Computed values

MgGeS2 (P4/mmm); PET-MAD-S 1.6 (machine-learned potential); shear modulus (Hill average) 44.96 GPa; Young's modulus (Hill average) 111.0 GPa; elastic constant C11 125.5 GPa; elastic constant C12 55.23 GPa; elastic constant C13 28.43 GPa; elastic constant C33 151.3 GPa
Sn4HgSe5 (#139); GAM; volume 30 Å³ per atom
Pt3Se4Te2 (#8); r²SCAN+D3(BJ); density of states within about 0.2 eV of the Fermi level 0.283 states/eV per atom
YCd2 (#63); vdW-DF3-opt2; density of states within about 0.2 eV of the Fermi level 0.577 states/eV per atom
Ba2NbMoO6 (#225); WC (remark: not the ground state); density of states within about 0.2 eV of the Fermi level 0.374 states/eV per atom; spin polarisation near the Fermi level 8.73 %; largest spin moment on one atom 0.119 μB
Co13Ir3 (#123); HSE; density of states within about 0.4 eV of the Fermi level 0.355 states/eV per atom; spin polarisation near the Fermi level -37.44 %; largest spin moment on one atom 2.227 μB
Ti2CoNiSi2 (#160); LAK; density of states within about 0.2 eV of the Fermi level 0.580 states/eV per atom
Lu2MoO6 (#121); HSE; bulk modulus 138 GPa
PbHg2Te3 (#164), at 3 GPa; GGA-PBEsol; density of states within about 0.2 eV of the Fermi level 0.332 states/eV per atom
Pt5Au (Cmmm), on the lattice of Pt5Ni; r²SCAN; reflectance at 589 nm 75.77 %; refractive index at 589 nm 2.104; extinction coefficient at 589 nm 5.010; refractive index at 193 nm 1.278; extinction coefficient at 193 nm 1.354
GeSb3 (R-3m); SCAN+rVV10; volume 27 Å³ per atom
C24H12Cl4N4O2S8 (#2), at 6 GPa; PBEsol+D3(BJ); density of states within about 0.4 eV of the Fermi level 0.066 states/eV per atom
CrGeO3 (#51), spins alternating (100) planes; HSE; magnetic moment 0.0 μB per atom
1T-VS2 (P-3m1), at 1.5 GPa; LDA; volume 15 Å³ per atom
ordered Zr0.5Ti2.5GaO (#38); GGA-PBEsol; formation energy -1.4 eV per atom
NaLu2NbO6 (P21/c); GGA-PBEsol; formation energy -3.0 eV per atom
Y4Hf3 (#139), +3% biaxial strain in the (001) plane; r²SCAN; energy relative to the unstrained cell 7.906 meV/atom; mean in-plane stress, positive in tension 1.257 GPa
CaSiP2O8 (#15); LDA; calculated smallest direct gap 5.836 eV
CsAs4N3O6 (#191), +3.6% shear strain between [1-100] and [11-20]; GAM; energy relative to the unstrained cell 2.726 meV/atom; shear stress 1.280 GPa
C12H12CrO6 (R3), at 1.5 GPa; LDA; volume 8 Å³ per atom; vs expt.: C12H12CrO6 (R3) at ambient pressure: volume 10.30 Å³/atom (293 K, diffraction)
Cs3SbBr6 (#225); revTPSS; formation energy -1.4 eV per atom
Pb3CdS2Se2 (#160), -1.5% biaxial strain in the (11-20) plane; HSE; calculated band gap 1.0 eV
SnPt2STe4Se (#8), +3% shear strain between [001] and [010]; r²SCAN+D3(BJ); mean distance to the nearest neighbour 2.591 Å; shortest distance from Te to its first shell of neighbours 2.656 Å; longest distance from Te to its first shell of neighbours 3.577 Å
Hf4ZrS6Se4 (P3m1); GGA-PBEsol (remark: doubtful: it includes the strain energy of another functional's geometry); formation energy -1.5 eV per atom